Bi2FeCrO6 (bismuth iron chromium oxide) in R3
functional: hybrid DFT (HSE06)
theoretical direct band gap: 2.70 eV
theoretical band-gap energy (incl. SOC): 2.65 eV
experiment: Bi2FeCrO6 (phase not stated): band gap 1.5 eV (solar cell absorber, gap depends on Fe/Cr ordering); Bi2FeCrO6 (alloy, R3c): band gap 2.7 eV (film, optical transmission)